Calculations on a neutral S-on-Br antisite in a sheet of ZrSHBr (48-atom cell) with HLE17 yield a calculated widest gap in the density of states around EF of 2.337 eV and a calculated E_gap (HOMO-LUMO) of 0.000 eV.

With HSE06 hybrid DFT, we obtain for a neutral S vacancy (next to 3 Mo) in WMo3S4Te4 (Pmm2) (24-atom cell) a calculated widest gap in the density of states around EF of 0.409 eV and a calculated E_gap (HOMO-LUMO) of 0.409 eV.

With HSE06 hybrid DFT, we obtain for Mo substituting for P in monazite-type BiPO4 (P21/c) (1 in 4) (remark: doubtful: the cell isn't fully relaxed) a calculated widest gap in the density of states around EF of 2.370 eV, a calculated E_gap (HOMO-LUMO) of 2.370 eV, a net spin magnetisation per cell of 1 Bohr magnetons and a maximum local spin moment of 0.492 Bohr magnetons. As measured, BiPO4 (P21/c) has an optical gap of 3.8 eV (from a Tauc plot for an indirect gap, at an unstated temperature, by diffuse reflectance, on a powder).

With r2SCAN meta-GGA, we obtain for a Ga atom occupying a Ni lattice site (site 2 of 2) in NiWO₄ (nickel tungstate) (No. 12) (1 in 4) a calculated widest gap in the density of states around EF of 1.916 eV and a calculated E_gap (HOMO-LUMO) of 0.000 eV. Measurements on undoped NiWO4 (wolframite, P2/c) find a band gap of 2.97 eV.

Calculations on Al₈As₃Sb₅ (No. 6) with SCAN yield a calculated widest gap in the density of states around EF of 1.039 eV and a calculated E_gap (HOMO-LUMO) of 1.039 eV.

With HISS, we obtain for CaO₄Tl₂ (No. 63) a calculated widest gap in the density of states around EF of 1.643 eV and a calculated E_gap (HOMO-LUMO) of 1.643 eV.

Calculations on a neutral missing In atom (site 4 of 5) in GaIn₅P₆ (No. 8) (36-atom cell) with HSE06 hybrid DFT (remark: doubtful: the moment doesn't fit the electron count, so bands are partly filled on this k-mesh) yield a calculated widest gap in the density of states around EF of 0.586 eV, a calculated E_gap (HOMO-LUMO) of 0.000 eV, a net spin magnetisation per cell of 1.752 Bohr magnetons and a maximum local spin moment of 0.473 Bohr magnetons.

Calculations on a neutral missing O atom (next to 1 As and 2 Co) in AsCoO₄ (No. 30) (48-atom cell) with evGW0@PBEsol yield a calculated widest gap in the density of states around EF of 1.173 eV and a calculated E_gap (HOMO-LUMO) of 1.173 eV.

Calculations on a B atom occupying a Ge lattice site in orthorhombic copper germanate (No. 51) (1 in 8) with revPBE0 (remark: not the ground state) yield a calculated widest gap in the density of states around EF of 2.787 eV, a calculated E_gap (HOMO-LUMO) of 0.000 eV, a net spin magnetisation per cell of 7 Bohr magnetons and a maximum local spin moment of 0.755 Bohr magnetons. In the lab, undoped CuGeO3 (Pmma) shows an optical gap of 3.5 eV (roughly, at an unstated temperature, from the absorption edge).

Calculations on a Sn atom occupying a Ni lattice site in O1-nickel dioxide (1 in 9) with r2SCAN+D3(BJ) (remark: doubtful) yield a calculated widest gap in the density of states around EF of 1.190 eV and a calculated E_gap (HOMO-LUMO) of 1.190 eV.

Calculations on Mg3Sn2ZnO6 (Pm) with HSE06+D3(BJ) yield a calculated widest gap in the density of states around EF of 2.868 eV and a calculated E_gap (HOMO-LUMO) of 2.868 eV.

With DFT-LDA, we obtain for a Pb atom occupying a Ge lattice site in MgGeP₂ (magnesium germanium phosphide) (No. 122) (12.5% Pb) a calculated widest gap in the density of states around EF of 1.178 eV and a calculated E_gap (HOMO-LUMO) of 1.178 eV. When undoped MgGeP2 (sphalerite, F-43m) is measured, the band gap is 2.0 eV.